Simulation summary

## Dy₂Mn₁₂P₇ [P6̄]
r²SCAN results
C11: 194 GPa
C12: 34.8 GPa
C13: 44.1 GPa
C33: 167 GPa
C44: 84.3 GPa

## crocoite (CrO₄Pb)
r²SCAN results
6s orbital population per Pb atom (occupied states): 1.9
normalized first moment of the occupied Pb 6s projected density of states about the VBM: -5.02 eV
6p orbital population per Pb atom (occupied states): 0.7
normalized first moment of the occupied Pb 6p projected density of states about the VBM: -3.56 eV
3d orbital population per Cr atom (occupied states): 3.9
normalized first moment of the occupied Cr 3d projected density of states about the VBM: -3.96 eV

## CSb₃Zr₅ [P6₃/mcm]
r²SCAN results
reflectance at 450 nm: 50 %
reflectance at 550 nm: 49 %
reflectance at 633 nm: 52 %
reflectance at 650 nm: 52 %

## Au₆GaY [C2/m]
r²SCAN results
bulk modulus K: 118 GPa

## Ir₉MgZr₂ [P4/mmm]
r²SCAN results
⟨V_Bader⟩(Mg): 4.7 Å³
⟨V_Bader⟩(Zr): 10.8 Å³
⟨V_Bader⟩(Ir): 17.3 Å³

## Cu₂PtRh [R3̄m]
r²SCAN results
magnetic Curie temperature: 68 K
mean-field transition temperature TMF: 95 K
Weiss constant θ: 95 K
energy span of the magnon dispersion: 180 meV

## Cl₆Fr₂Os [Fm3̄m]
r2SCAN+rVV10 results
V/N: 30.3 Å³/atom

## InZn₃Zr₁₂ [P4/mmm]
r²SCAN results
ρλ along the worst axis: 17.0 ×10⁻¹⁶ Ω m²

## TaNbInC [P-6m2]
r²SCAN results
volume-normalised absorption cross-section of a small spherical particle in water over 400–700 nm: 11 μm²/μm³
volume-normalised absorption cross-section of a small spherical particle in water over 700–1350 nm: 6.1 μm²/μm³

## BaAlTaO5 [C2/c]
r2SCAN shifted to the HSE06 gap results
long-wavelength index of refraction: 1.91
optical dielectric constant: 3.63
real part of the complex refractive index at 589 nm: 1.94
static electronic birefringence: 0.032
589 nm birefringence: 0.035
Abbe's number: 37

## Pt₂TiZn₂ [Cmmm]
r²SCAN results
CIELAB lightness: 75
a* coordinate in CIELAB color space: 4
CIELAB b*: 4
CIE 1976 a,b chroma: 6

## CNZr₆ [P3̄1c]
r²SCAN results
Vzz(N): -0.06 ×10²¹ V/m²
EFG asymmetry (N): 0.00
N quadrupolar coupling magnitude: 0.030 MHz
max. NQR freq. (N): 0.023 MHz

## Cl₆CoCsLa [C2]
r2SCAN+U+rVV10 results
convex hull distance ΔE_hull: 110 meV atom⁻¹
mass density: 2.93 g/cc

## Mn3Fe5 [Cmmm]
r²SCAN results
3d orbital population per Mn atom (occupied states): 5.7
mean energy of the filled manganese 3d states measured from the Fermi level: -2.74 eV
3d orbital population per Fe atom (occupied states): 6.8
mean energy of the filled iron 3d states measured from the Fermi level: -2.45 eV

## TlPbInCl6 [P312]
r2SCAN+rVV10 results
5s orbital population per In atom (occupied states): 0.8
normalized first moment of the occupied In 5s projected density of states about the VBM: -6.54 eV
5p orbital population per In atom (occupied states): 1.4
3p orbital population per Cl atom (occupied states): 5.4
normalized first moment of the occupied Cl 3p projected density of states about the VBM: -1.89 eV

## AlO₄Ta [C2/m]
r²SCAN results
hole mass along the b-axis: 2.9 mₑ
mh at 16° to the (001) plane normal: 3.0 mₑ
hole effective mass at 16° from the a axis: 7.3 mₑ

## Au₃Bi₂Ge₂ [C2/m]
r2SCAN+rVV10 results
5d orbital population per Au atom (occupied states): 9.6
mean energy of the filled gold 5d states measured from the Fermi level: -5.21 eV
4s orbital population per Ge atom (occupied states): 1.7
mean energy of the filled germanium 4s states measured from the Fermi level: -8.33 eV
4p orbital population per Ge atom (occupied states): 2.7
mean energy of the filled germanium 4p states measured from the Fermi level: -3.76 eV

## Rb3Pb2USe6 [C2/m]
r2SCAN+rVV10 shifted to the HSE06 gap results
long-wavelength index of refraction: 2.54
optical dielectric constant: 6.43
real part of the complex refractive index at 589 nm: 2.92
static electronic birefringence: 0.274
589 nm birefringence: 0.548
photon energy at which the direct absorption coefficient reaches 1 μm⁻¹: 2.12 eV

## MgRh2In [Fm-3m]
r²SCAN results
interband ε2 at 0.5 eV: 15
interband ε2 at 0.75 eV: 18
interband ε2 at 1 eV: 18
interband ε2 at 1.25 eV: 19
interband ε2 at 1.5 eV: 20
interband ε2 at 2 eV: 17

## Cl₆K₃Mn [P2₁/c]
r2SCAN+U+rVV10 results
Weiss constant θ: 0.85 K

## AgCs₂LiSe₂ [Ibam]
r2SCAN+rVV10 results
E(VB) − E(VB−1): 0.05 eV

## MnMoSi₂Y [I4̄m2]
r²SCAN results
saturation magnetization: 0.38 T
spin polarisation at the Fermi level: -3 %

## Ho₅In₃ [P6₃/mcm]
r²SCAN results
N(EF): 1.15 per eV per atom

## AuHfZnZr [Amm2]
r²SCAN results
formation enthalpy: -0.39 eV per atom

## AgGaO₆Se₂ [Pnma]
r²SCAN results
4d orbital population per Ag atom (occupied states): 9.9
normalized first moment of the occupied Ag 4d projected density of states about the VBM: -0.89 eV
4s orbital population per Ga atom (occupied states): 0.5
normalized first moment of the occupied Ga 4s projected density of states about the VBM: -7.39 eV
4p orbital population per Ga atom (occupied states): 0.8
normalized first moment of the occupied Ga 4p projected density of states about the VBM: -5.24 eV

## PtSiTa [Pnma]
r²SCAN results
N(EF): 0.48 per eV per atom

## AgAl₃Ga₄ [C2/m]
r²SCAN results
bulk modulus K: 57 GPa

## EuZrS3 [Pnma]
HSE06 results
calculated direct gap Eg^dir: 0.53 eV
measured: optical gap = 1.09 eV (at an unstated temperature, by ultraviolet-visible-near-infrared spectroscopy)

## PtGeSb [P21/c]
r²SCAN results
5d orbital population per Pt atom (occupied states): 8.9
mean energy of the filled platinum 5d states measured from the Fermi level: -4.37 eV
4s orbital population per Ge atom (occupied states): 1.6
mean energy of the filled germanium 4s states measured from the Fermi level: -8.71 eV
4p orbital population per Ge atom (occupied states): 2.7
mean energy of the filled germanium 4p states measured from the Fermi level: -3.70 eV

## Y2PdGa [P21/m]
r²SCAN results
Vzz(Pd): 10.5 ×10²¹ V/m²
EFG asymmetry (Pd): 0.44
Pd quadrupolar coupling magnitude: 168 MHz
max. NQR freq. (Pd): 48.6 MHz
Vzz(Ga): 5.29 ×10²¹ V/m²
EFG asymmetry (Ga): 0.59

## La2AgAl3Ge4 [P-4m2]
r²SCAN results
first-neighbor distance r(Al–Ge): 2.48 Å
first-neighbor distance r(Ag–Ge): 2.67 Å
first-neighbor distance r(La–Ge): 3.33 Å

## Fe₄MnTa [F4̄3m]
r²SCAN results
total magnetic moment per atom: 1.98 Bohr magnetons per atom